Simulation summary

formula	symmetry	case	measured	theory	remark	result
hcp yttrium(10-11) slab	-	t_film = 8.2 Å	Y (hcp, P63/mmc): work function = 3.1 eV (polycrystal)	PBE	-	work function 3.15 eV
Cd6S3TeSe2	P31m	-	-	Stillinger-Weber (force field)	-	shear modulus (Hill average) 33.02 GPa; Young's modulus (Hill average) 82.57 GPa; highest zone-centre vibration of the computed cell 357.7 cm⁻¹; energy of mixing from Cd2SSe and Cd2STe in the P3m1 structure -0.013 meV/atom; Poisson's ratio (Hill average) 0.250; longitudinal speed of sound in a polycrystal 4.294 km/s
TaRuCoAl	P4mm	-	-	MACE-MPA-0 (machine-learned potential)	-	shear modulus (Hill average) 96.37 GPa; Young's modulus (Hill average) 252.7 GPa; elastic constant C11 348.1 GPa; elastic constant C12 175.5 GPa; elastic constant C13 156.1 GPa; elastic constant C33 334.0 GPa
2H-tungsten ditelluride	-	isolated sheet, 4-layer-thick film	-	PBEsol	-	electron affinity 3.80 eV
Hf2ZrTa3N6	P3m1	-	-	LDA	doubtful: it includes the strain energy of another functional's geometry	formation energy -1.80 eV per atom
Si3Se2O4	C2	Sb_{Si} (4-fold site), on 1 of 9 sublattice sites	-	PBE	doubtful	net spin moment of the cell 0.333 μB; largest spin moment on one atom 0.066 μB
TaNbN(11-20) slab	P3m1	t_film = 4.6 Å	-	r²SCAN	doubtful: it includes the strain energy of another functional's geometry	surface energy 2.73 J/m²
ordered PbSi1.5Ge0.5	P-6m2	-	-	PBE	-	energy of mixing from PbGe2 and PbSi2 in the P-6m2 structure 15.71 meV/atom
Au4Ag(001) slab	Immm	t_film = 7.4 Å	-	PBE	-	density of states within about 0.2 eV of the Fermi level 0.291 states/eV per atom
TiSnS4	P-3m1	V_{Sn}[0], 24-atom simulation cell, with respect to the elemental phases	-	PBE+D3(BJ)	-	formation energy 3.40 eV
WTiMo2Te8	P3m1	Ti_{Mo}[0] (site 1 of 2), 36-atom supercell	-	vdW-DF-C09	-	density of states within about 0.4 eV of the Fermi level 0.433 states/eV per atom
manganese disulfide	P-1	isolated sheet, 1-layer slab	-	PBE+D3(BJ)	-	ionization energy 5.82 eV
calcium nitride fluoride	R-3m	-	-	PBE	-	volume 15.8 Å³ per atom
alpha-hafnium nitride chloride	-	isolated sheet, 1-layer slab	-	optB88-vdW	-	electron affinity 4.34 eV
OsRu3GeSn3	P1	-	-	AM05	-	energy of mixing from Ru4GeSn3 and Os4GeSn3 in the R3 structure -5.635 meV/atom
Fe3Co2Ni(11-20) slab	P-3m1	t_film = 8.0 Å	-	MEAM (force field)	-	surface energy 2.21 J/m²
Mn2P2As3Cl3	P31m	isolated sheet, 1-layer slab	-	rev-vdW-DF2	-	density of states within about 0.2 eV of the Fermi level 0.281 states/eV per atom; spin polarisation near the Fermi level 99.97 %; largest spin moment on one atom 3.771 μB
TlSbPBr(11-20) slab	R3m	t_film = 4.0 Å	-	PBEsol	-	ionization energy 4.69 eV
CoCu	P2/m	-	-	PBE	-	density of states within about 0.2 eV of the Fermi level 0.866 states/eV per atom; spin polarisation near the Fermi level -61.11 %; largest spin moment on one atom 1.551 μB
FeNiB2	Pmn21	(010) surface, 10.4 Å film	-	PBE	doubtful	work function 4.46 eV
fcc cobalt	-	-	a = 3.544 Å (fcc, high-temperature phase), density = 8.8 g/cm³ (fcc, 298 K)	PBE	-	lattice constant a 3.520 Å; density 8.977 g/cm³; mean distance to the nearest neighbour 2.489 Å; mean distance from Co to its 12 nearest neighbours 2.489 Å
cesium lead bromide	Pnma	-	volume = 39.66 Å³/atom (293 K, diffraction)	LDA	-	volume 34.3 Å³ per atom
ordered Ge0.75Si0.25(11-20) slab	P3m1	H-terminated 9.9 Å slab	-	PW91	-	ionization energy 4.59 eV
PdNiSi(10-10) slab	P-62m	t_film = 10.7 Å	-	r²SCAN	doubtful: it includes the strain energy of another functional's geometry	surface energy 1.88 J/m²